According to DFT (PBEsol), Hf2WVO8 (space group Cmmm) (remark: doubtful: it includes the strain energy of another functional's geometry) has a formation enthalpy of -2.9 eV atom⁻¹.

According to DFT (PBE), BaNbMnAs₂ (space group I-4m2, No. 119) (remark: doubtful: it includes the strain energy of another functional's geometry) has a formation enthalpy of -0.7 eV atom⁻¹.

At the LAK level, Ca₂TiSnO₆ (space group P4/mmm, No. 123) (remark: doubtful: it includes the strain energy of another functional's geometry) shows a formation enthalpy of -2.9 eV atom⁻¹.

At the DFT (PBEsol) level, MgSnCSe (space group R3m, No. 160) shows a formation enthalpy of 0.4 eV atom⁻¹.

According to DFT (PBE), PtNi7Ge7Si (space group Cm) (remark: doubtful: it includes the strain energy of another functional's geometry) has a formation enthalpy of -0.3 eV atom⁻¹.

At the r²SCAN+rVV10 level, Ge₃S₂Te (space group I4/mmm, No. 139) shows a formation enthalpy of -0.1 eV atom⁻¹.

At the DFT (PBE) level, Mn2FeSi (space group Fm-3m) (remark: not the ground state) shows a formation enthalpy of -0.3 eV atom⁻¹.

According to PET-OMat-S (machine-learned potential), a 2D sheet of SnPbSeTe (remark: doubtful: it includes the strain energy of another functional's geometry) has a formation enthalpy of -0.4 eV atom⁻¹.

At the r2SCAN meta-GGA level, Ti₅Ge₃ (space group P6₃/mcm, No. 193) shows a formation enthalpy of -0.8 eV atom⁻¹. Experimentally, it has a formation enthalpy of -558.4 kJ/mol (powder, 298 K, Knudsen effusion mass spectrometry).

At the PBE+U level, Na4InFe3O8 (space group C2/m) shows a formation enthalpy of -1.8 eV atom⁻¹.

At the optB88-vdW level, TiBiO₃ (space group R-3, No. 148) (remark: doubtful: it includes the strain energy of another functional's geometry) shows a formation enthalpy of -2.4 eV atom⁻¹.

At the PET-OMat-S (machine-learned potential) level, RuCuAl₂ (space group Amm2, No. 38) shows a formation enthalpy of -0.5 eV atom⁻¹.